First-principles data

Hf2CN in R-3m, #166, neutral carbon-on-nitrogen antisite defect (CN), 28-atom supercell, referenced to the pure elements
functional: DFT-PBE
remark: doubtful: it includes the strain energy of another functional's geometry
defect formation energy: 1.89 eV

Pb2SSe in P4/mmm, (110) surface, 12.0 Å film
functional: DFT-PBEsol
surface formation energy: 0.23 J/m²

ordered Cu2ZnHf0.5Ti0.5Se4 in C2, #5
functional: DFT-PBEsol
E_f: -0.56 eV atom⁻¹

Al3Pt4Ge in R3, #146
functional: DFT-r2SCAN
remark: doubtful: it includes the strain energy of another functional's geometry
E_f: -0.88 eV atom⁻¹

Hf2In2O7 in C2/m, #12
functional: DFT-PBEsol
static εr: 11.5

ordered Mo0.25W0.75Se0.5Te1.5 in Pmm2, #25
functional: rev-vdW-DF2
average volume per atom: 24.3 Å3/atom

ScVSi2 in Pmc21, (010) surface, 15.1 Å film
functional: DFT-PBEsol
average nearest-neighbor distance ⟨dNN⟩: 2.468 angstrom
geometric slab thickness excluding atomic radii: 14.14 angstrom
separation of the closest pair of atoms: 2.347 angstrom

ThOSe in P4/nmm, #129
functional: DFT-HSE06
computed band-gap energy: 1.65 eV
measured: band gap = 1.65 eV (single crystal, single-crystal optical absorption)

ReWS3Te in P21/m, #11, two-dimensional structure, 1-layer
functional: r2SCAN+rVV10
density of electronic states g(E) within roughly 0.2 eV on either side of the Fermi level: 0.421 states/eV per atom

MoWC in I-4m2, #119
functional: DFT-PBE
softest optical mode frequency at q = 0 (negative if unstable): 126.7 cm⁻¹

Al, slab model of the (001) surface, thickness ≈ 10 Å, Ag substituted for the outermost Al
functional: DFT-PBEsol
average nearest-neighbor distance ⟨dNN⟩: 2.749 angstrom
vertical distance between the top and bottom atoms: 7.775 angstrom
shortest interatomic distance between a substituted site and the remainder of the film: 2.727 angstrom

Ga2TeSe, sheet
functional: DFT (LDA)
remark: doubtful
ionization potential: 5.53 eV

matlockite-type BaFI in P4/nmm, (100) surface, 13.8 Å film
functional: DFT-PBE
electron affinity χ: 0.83 eV

ordered Hf0.5Ti0.5Ge0.5Si1.5 in C2, #5
functional: DFT-PBEsol
density of electronic states g(E) within roughly 0.4 eV on either side of the Fermi level: 0.346 states/eV per atom

Cd3Nb in Pm-3m, #221
functional: BLYP
density of electronic states g(E) within roughly 0.2 eV on either side of the Fermi level: 0.426 states/eV per atom
average vF: 4.754 10⁵ m/s

In2Sc2YN5 in Imm2, #44, (010) surface, 7.0 Å thick film
functional: DFT-PBE
surface formation energy: 0.89 J/m²

Al3ScO6 in R3, #146, neutral vacancy on the aluminum sublattice (VAl) (site 2 of 3), 40-atom supercell, referenced to the pure elements
functional: DFT-PBE
defect formation energy: 11.25 eV

Al2AgNi in R3m, #160
functional: MACE-MPA-0 (machine-learned potential)
softest optical mode frequency at q = 0 (negative if unstable): 73.37 cm⁻¹

Ti2HfN3 in P-3m1, #164, nitrogen-site selenium (SeN) (next to 3 Hf and 3 Ti), site fraction 1/12
functional: DFT-PBE
lattice parameter along the a axis: 3.155 angstrom
unit cell dimension c: 7.640 angstrom
average nearest-neighbor distance at the 6-coordinate dopant site: 2.464 angstrom
relative change in mean atomic volume: 6.148 %

zinc blende BP, (110) surface, 4.8 Å thick film
functional: DFT-PBEsol
WF: 5.86 eV

ordered RuGe0.5Si0.5 in Pmn21, #31
functional: DFT-PBEsol
E_f: -0.42 eV atom⁻¹

GeBi2Te4 in R3m, #160, two-dimensional structure, 1-layer
functional: DFT-PBE
computed band-gap energy: 0.30 eV
measured: bulk GeBi2Te4 (R-3m): band gap = 0.2 eV (0 K)

B2 NiAl in Pm-3m, (110) surface, 12.2 Å film
functional: DFT-PBEsol
average nearest-neighbor distance ⟨dNN⟩: 2.448 angstrom
geometric slab thickness excluding atomic radii: 10.29 angstrom
separation of the closest pair of atoms: 2.390 angstrom

TiHf2CN2 in P-3m1, #164, (10-10) surface, 11.0 Å thick film
functional: DFT-PBEsol
remark: doubtful: it includes the strain energy of another functional's geometry
surface formation energy: 3.06 J/m²